Computed values

CsNa2P (R3m); MS-B86bl; conduction-band effective mass 0.16 m_e
N (P6_3/mmc), +3% uniaxial strain along [11-20]; rev-vdW-DF2; lowest ω_opt(Γ) (< 0 if imaginary) -50.30 cm⁻¹
Cu2In2Se5Zn (Cm); HSE; calculated E_g 0.77 eV
Al2GaInN4 (P-42m), +2% biaxial strain in the (001) plane, other dimensions held; PET-OMat-S (machine-learned potential); E_strain 10.75 meV/atom; average in-plane stress (σ_xx + σ_yy)/2 (tensile > 0) 6.797 GPa
Al2Pt5Y (I4/mmm); optB86b-vdW+U; V/N 15.8 Å³/atom
Al3As6Ga2In (P3m1); GGA-PBEsol; V/N 23.6 Å³/atom
AsC2SbTa4 (P-6m2); GGA-PBEsol; intrinsic resistivity at 300 K 29.0 micro-ohm cm
Hg2MgTe4Zn (P-4m2); r²SCAN; lowest ω_opt(Γ) (< 0 if imaginary) 22.91 cm⁻¹
RbCdYCl6 (P312); r²SCAN; frequency of the highest optical mode at Γ in the computed cell 258.5 cm⁻¹
Cl5FFr2GaNa (I4mm); r2SCANh; calculated E_g 4.43 eV
fergusonite NbO4Y; HSE; calculated E_g 5.24 eV [experiment: band gap 4.1 eV]
Rh3ScY2 (P4/mmm); r²SCAN; c-axis resistivity scaling figure of merit (ρ_0λ) 12.62 10⁻¹⁶ Ω m²
LaRuBN (P4/nmm); r²SCAN (remark: doubtful); basal-plane resistivity due to electron-phonon scattering at 300 K 26.30 micro-ohm cm; λ 0.798
O2PbSr (Pmmn); r²SCAN; calculated density 6.273 g/cm3; mean distance to the closest neighbouring atom 2.192 angstrom; a-axis lattice constant 3.742 angstrom; lattice constant b 6.179 angstrom; c lattice constant 7.484 angstrom; mean bond length between the Pb site and its 2 nearest neighbours 2.081 angstrom
NaRhSe2 (R-3m); GGA-PBEsol; calculated E_g^dir 0.683 eV
O6ScV3 (R3); HISS (remark: doubtful); calculated E_g 3.17 eV
YScPd2 (Fm-3m); vdW-DF3-opt2; formation energy -0.89 eV per atom
AlCu2LaMg (I-4m2); HSE; V/N 20.2 Å³/atom
CdSnSSe (P-6m2); rev-vdW-DF2; shear modulus (VRH average) 14.44 GPa; Hill Young's modulus E_H 40.02 GPa; elastic tensor component C11 79.17 GPa; elastic tensor component C12 45.40 GPa; elastic tensor component C13 41.39 GPa; elastic tensor component C33 114.8 GPa
B3N2P (I-4m2); GAM (remark: doubtful); harmonic mean of the directional hole effective masses 0.278 m_e
GeO4Si (Cmmm); WC; calculated E_g 3.15 eV
BaClHO (P6_3mc); r2SCAN+D3(BJ); static dielectric constant ε_0 6.7
Ru2Co (C2/c); r²SCAN; net magnetic moment μ 0.55 μB per atom
AsGaInP (P-4m2), +1.5% uniaxial strain along [001], other dimensions held; DFT-LDA (remark: doubtful: the gap is so narrow that the bands may be crossed or inverted); calculated E_g 0.03 eV
Rb2HgSnTe4 (I-42m); GGA-PBEsol; formation energy -0.55 eV per atom
GaPSc2 (Cmcm); rev-vdW-DF2 (remark: doubtful: it includes the strain energy of another functional's geometry); formation energy -1.09 eV per atom
Pt2Mo-type Ni2V, +1% uniaxial strain along [001]; r²SCAN; calculated E_g 0.00 eV
VMn3Ga2C2 (P3m1); DFT-LDA (remark: doubtful: it includes the strain energy of another functional's geometry); formation energy -0.21 eV per atom
KLa2NbO6 (C2/m), +2% biaxial strain in the (001) plane, other dimensions held; PET-MAD-S 1.6 (machine-learned potential); lowest ω_opt(Γ) (< 0 if imaginary) 82.30 cm⁻¹
LaPd2Sb2Sr (P-3m1); GGA-PBEsol; electronic DOS in a window of about ±0.2 eV centered on the Fermi energy 0.403 states/eV per atom; shear modulus (VRH average) 27.12 GPa; Hill Young's modulus E_H 72.24 GPa; elastic tensor component C11 139.5 GPa; elastic tensor component C12 98.83 GPa; elastic tensor component C13 36.94 GPa
HfO3Pb (R3c); SG4; V/N 13.9 Å³/atom [experiment: HfO3Pb (Pbam): volume 14.10 Å³/atom (100 K, diffraction)]
Li2YAlSeS3 (Pm), on the lattice of Li2YScSeS3; GW (G0W0@r2SCAN); calculated E_g^dir 3.055 eV